DFT results

With DFT-PBE, we obtain for TiTaRuCu in No. 216 (at 2 GPa) a computed bandgap of 0.00 eV.

Calculations on rock salt VC (-1.6% biaxial strain in the (001) plane) with DFT (LDA) yield a near-Fermi-level density of states (DOS, window half-width ≈ 0.2 eV) of 0.533 states/eV per atom and a mean Fermi velocity ⟨vF⟩ of 4.858 10⁵ m/s.

With DFT-PBEsol, we obtain for PdNi3Si4 in No. 6 (+3% biaxial strain in the (001) plane) a maximum distance from Ni to its first-shell neighbors of 2.822 Å and a relative change in the (001) interplanar spacing of -3.033 %.

Calculations on ordered In0.5Ga1.5O3 in No. 8 (+2.4% uniaxial strain along [001]) with DFT-PBE yield an E_strained − E_unstrained of 3.905 meV per atom and a σ_uniaxial (tensile > 0) of 4.547 GPa.

With DFT-HSE06, we obtain for an isolated sheet of TiS2 (on the lattice of TiSe2) a computed bandgap of 1.26 eV.

Calculations on MgZn5Se3Te3 in No. 156 (+2.25% shear strain between [11-20] and [0001]) with CHGNet 0.3.0 (machine-learned potential) (remark: without LO-TO splitting) yield a maximum zone-center phonon frequency (no LO-TO splitting) of 251 cm-1.

With DFT-PBEsol, we obtain for SnO2 in P42/nmc an enthalpy of formation of -1.63 eV atom⁻¹. In the lab, SnO2 (tetragonal, P42/mnm) shows a formation enthalpy of -581 kJ/mol (293 K).

With DFT-PBEsol, we obtain for CsLaMoO5 in P4/nmm a ρ of 5.001 g/cm³, an average nearest-neighbor distance of 2.068 Å, a lattice constant a of 5.853 Å, a c of 8.680 Å and a ⟨d⟩ from the Cs site to its 4 NNs of 3.001 Å.

Calculations on NaCrSe2 in No. 166 (on the lattice of NaCrS2) with DFT-PBEsol yield a wavenumber of the lowest-lying optical phonon at the Brillouin zone centre (negative if imaginary) of 174.2 cm-1.

With DFT-PBE, we obtain for an isolated sheet of HfNCl an electron affinity χ of 4.36 eV.

With DFT-PBE, we obtain for thortveitite-type Cd2As2O7 in C2/m (+1.5% biaxial strain in the (001) plane) (remark: doubtful: the differences between the cells may be largely numerical noise or rounding) a hole effective mass mh* harmonically averaged over directions of 1.742 mₑ.

Calculations on AlN with AM05 yield a cell volume per atom of 10.5 Å³/atom. Experimentally, it has a volume of 10.43 Å³/atom (diffraction).